Calculated properties

crystal & space group & case & theory & average volume per atom [A^3/atom] & experimental value \\
\hline
FrBr2 & C2/m & - & HSE06 & 50.5 & - \\
Y3Cu2 & Cmmm & - & PET-OMAD-S (machine-learned potential) & 23.1 & - \\
Zn₄Se₃Te & P3m1 & - & r²SCAN & 24.2 & - \\
MgHg₃Se₂Te₂ & P3m1 & under 8 GPa & LDA & 27.0 & - \\
Ti₂AgAl₃ intermetallic & Cmmm & biaxial ε∥ = -1.5%, (010) plane & TM & 15.6 & - \\
D019 Fe₃Ga & - & biaxial ε∥ = -1.6%, (101̄0) plane & MS-B86bl & 11.8 & unstrained Fe3Ga (Pm-3m): volume = 12.45 Å³/atom (diffraction) \\
BaSrPt₂O₆ (barium strontium platinum oxide) & Amm2 & - & MACE-MPA-0 (machine-learned potential) & 13.6 & - \\
Nb4CP2N & P-3m1 & - & vdW-DF3-opt2 & 13.5 & - \\
Ti₅NbC₃N₃ & P3m1 & - & HSE06 & 9.8 & - \\
HfSeH₂ & R3m & biaxial ε∥ = -1.5%, (0001) plane & r²SCAN & 11.7 & - \\
VMo₂CrO₆ (vanadium molybdenum chromium oxide) & R3 & under 6 GPa & r²SCAN & 9.6 & - \\
PdCu5 & P-62m & - & HSE03 & 12.6 & - \\
Hf₅Cd intermetallic & P4/mmm & - & GGA-PBEsol & 21.2 & - \\
TiGeO₄ & I4̄m2 & - & MACE-MPA-0 (machine-learned potential) & 11.4 & - \\
InGaBP₃ & Cm & - & r²SCAN & 18.6 & - \\
MnCoTe (manganese cobalt telluride) & F4̄3m & under uniaxial strain of -3% in the [111] direction & r²SCAN & 16.4 & - \\
RbK₂LaBr₆ (rubidium potassium lanthanum bromide) & R3 & biaxial ε∥ = -1%, (0001) plane & LDA & 37.2 & - \\
ScInAl2N4 & R-3m & at 5 GPa & PET-OMat-S+D3(BJ) (machine-learned potential) & 9.8 & - \\
In₂Al₃As₅ (indium aluminum arsenide) & I4̄m2 & - & LDA & 24.3 & - \\
Zr4NiCo & I422 & - & MACE-MPA-0 (machine-learned potential) & 18.6 & - \\
PtCuAl2 & Cmme & - & LDA & 13.4 & - \\
Ag₄Sn₂S₂Te₃Se & P1 & - & GGA-PBEsol & 28.2 & - \\
HfGeSe & P4/nmm & - & r²SCAN & 18.8 & volume = 18.61 Å³/atom (diffraction) \\
Ca₂MgGa₃ intermetallic & R3̄m & - & GGA-PBEsol & 21.3 & - \\